At the DFT-r2SCAN level, tetragonal Zr4PtCd (No. 123) shows a mass per unit volume of 8.75 g/cm^3, a crystal binding energy relative to isolated atoms of 5.37 eV per atom and an electronic DOS g(EF) of 0.746 per eV per atom.
At the DFT-r2SCAN level, orthorhombic Ga2Al5Ge3Sb6 (No. 44) shows a formation energy from the elements of -0.13 eV per atom.
According to DFT-r2SCAN, orthorhombic DyCrB4 (No. 55) (remark: 4f moments left out) has a total magnetic moment per atom of 0.00 μB/atom.
At the DFT-r2SCAN level, VGeAs (P4/nmm) shows a formation energy from the elements of -0.28 eV per atom.
At the DFT-HSE06 level, tetragonal Cs2ZrH4F2 (No. 139) shows a calculated bandgap of 3.08 eV.
At the DFT-r2SCAN level, orthorhombic BaAcAgO3 (No. 44) shows a formation energy from the elements of -2.41 eV per atom.
According to DFT-r2SCAN, LiRh2Sn (P63/mmc) has a formation energy from the elements of -0.32 eV per atom.
Measurements on KICl2 (P21/c) find a volume of 33.47 Å³/atom (diffraction). According to DFT-PBE, KICl2 (P63/mmc) has a volume per atom of 43.0 Å^3/atom.
According to DFT-r2SCAN, YIr3GaSi (P-6m2) has a volume per atom of 16.6 Å^3/atom.
According to DFT-r2SCAN, tetragonal CaNi2P2 (No. 139) has a r2SCAN electron-phonon resistivity at 300 K in the lowest-resistivity direction of 9.61 μΩ·cm, a ρ_max/ρ_min over crystal directions in r2SCAN of 1.91, a ρph(77 K) from Ziman's resistivity formula of 1.79 μΩ·cm, a r2SCAN phonon-limited TCR at 300 K of 0.383 % per K, a Drude relaxation time at 300 K (r2SCAN) of 15.7 fs and a r2SCAN plasma frequency of 4.70 eV.
At the DFT-r2SCAN level, tetragonal PtGaAl (No. 131) shows a total magnetic moment per atom of 0.00 μB/atom.
At the DFT-PBEsol level, tetragonal Ta2O5 (tantala) (No. 141) shows a total magnetic moment per atom of 0.00 μB/atom.